{"compound": "zinc-blende gallium arsenide", "system": "uniaxially strained by -4.5% along [111]", "observed": "unstrained GaAs (F-43m): volume = 22.59 Å³/atom (diffraction)", "method": "PET-OMAD-S (machine-learned potential)", "volume [Å³ per atom]": 22}
{"compound": "YAl₂B₃N₆", "space_group": "No. 187", "method": "r²SCAN+D3(BJ)", "volume [Å³ per atom]": 11}
{"compound": "BaPb3", "space_group": "Pm-3m", "method": "MACE-MPA-0 (machine-learned potential)", "volume [Å³ per atom]": 34}
{"compound": "FeNiTi₂O₆", "space_group": "No. 146", "method": "SevenNet-0 (machine-learned potential)", "volume [Å³ per atom]": 11}
{"compound": "In₂GaP₃", "space_group": "No. 156", "method": "GGA-PBEsol", "volume [Å³ per atom]": 24}
{"compound": "silver aluminum telluride", "space_group": "No. 122", "observed": "volume = 29.31 Å³/atom (diffraction)", "method": "PBE+D3(BJ)", "volume [Å³ per atom]": 31}
{"compound": "ScBa₂BiO₆", "space_group": "No. 123", "method": "r²SCAN", "volume [Å³ per atom]": 15}
{"compound": "vacancy-ordered double perovskite Cs2PbCl6", "space_group": "Fm-3m", "system": "at 6 GPa", "observed": "Cs2PbCl6 (Fm-3m) at ambient pressure: volume = 31.57 Å³/atom (diffraction)", "method": "LDA", "volume [Å³ per atom]": 24}
{"compound": "Sn2SSe", "space_group": "Pmn21", "method": "rVV10", "volume [Å³ per atom]": 27}
{"compound": "zinc sulfate", "space_group": "No. 216", "system": "under 6 GPa", "observed": "ZnSO4 (Pnma) at ambient pressure: volume = 11.48 Å³/atom (diffraction)", "method": "vdW-DF-cx", "volume [Å³ per atom]": 19}
{"compound": "MgZnO2", "space_group": "R3m", "system": "at 8 GPa", "method": "PET-MAD-S 1.6 (machine-learned potential)", "volume [Å³ per atom]": 11}
{"compound": "RuCoPdSi₆", "space_group": "No. 107", "method": "GGA-PBE", "volume [Å³ per atom]": 15}
{"compound": "CaHfMoO6", "space_group": "F-43m", "method": "PET-MAD-S 1.6 (machine-learned potential)", "volume [Å³ per atom]": 14}
{"compound": "WC-type niobium nitride", "space_group": "No. 187", "system": "+2.4% isotropic strain within the (101̄0) plane", "observed": "unstrained NbN (P-6m2): volume = 10.44 Å³/atom (diffraction)", "method": "PET-OMat-S (machine-learned potential)", "volume [Å³ per atom]": 11}
{"compound": "HfZrNbN₃", "space_group": "No. 156", "method": "PET-MAD-S 1.6 (machine-learned potential)", "volume [Å³ per atom]": 12}
{"compound": "Pb₂MgS₂Se", "space_group": "No. 164", "system": "+3% isotropic strain within the (0001) plane", "method": "SevenNet-l3i5 (machine-learned potential)", "volume [Å³ per atom]": 26}